Simulation summary

According to revTPSS, lead on the lithium site (Pb<sub>Li</sub>) in lithium gold oxide (LiAuO) [I4/mmm] (25% Pb doping) has a calculated widest band gap in the vicinity of the Fermi level of 0.593 eV and a calculated energy gap between occupied and unoccupied states of 0.000 eV.
According to HSE06+D3(BJ), SrHBr [P4/nmm] has a calculated widest band gap in the vicinity of the Fermi level of 4.804 eV and a calculated energy gap between occupied and unoccupied states of 4.804 eV.
According to PBE+D3(BJ), a neutral arsenic monovacancy (V<sub>As</sub>) (site 2 of 2) in ordered AlP<sub>0.25</sub>As<sub>0.75</sub> [Amm2] (32-atom simulation cell) (remark: doubtful: the moment doesn't fit the electron count, so bands are partly filled on this k-mesh) has a calculated widest band gap in the vicinity of the Fermi level of 0.659 eV and a calculated energy gap between occupied and unoccupied states of 0.000 eV.
At the MS2 level, ScTaO4 [I41md] shows a calculated widest band gap in the vicinity of the Fermi level of 3.377 eV and a calculated energy gap between occupied and unoccupied states of 3.377 eV.
According to PBEsol, a neutral indium-on-antimony antisite (In<sub>Sb</sub>) (next to 3 Al and 1 In) in ordered In<sub>0.5</sub>Al<sub>0.5</sub>Sb [P3m1] (36-atom simulation cell) has a calculated widest band gap in the vicinity of the Fermi level of 0.249 eV and a calculated energy gap between occupied and unoccupied states of 0.000 eV.
As measured, MoO3 (Pnma) has a band gap of 2.8 eV (powder, diffuse reflectance). At the rev-vdW-DF2 level, MoO3-II [P21/m] shows a calculated widest band gap in the vicinity of the Fermi level of 2.013 eV and a calculated energy gap between occupied and unoccupied states of 2.013 eV.
At the LDA level, GeSi5 [C2/m] shows a calculated widest band gap in the vicinity of the Fermi level of 0.326 eV and a calculated energy gap between occupied and unoccupied states of 0.326 eV.
At the HSE03 level, ordered W<sub>0.5</sub>Mo<sub>0.5</sub>O<sub>3</sub> [P4mm] shows a calculated widest band gap in the vicinity of the Fermi level of 0.892 eV and a calculated energy gap between occupied and unoccupied states of 0.892 eV.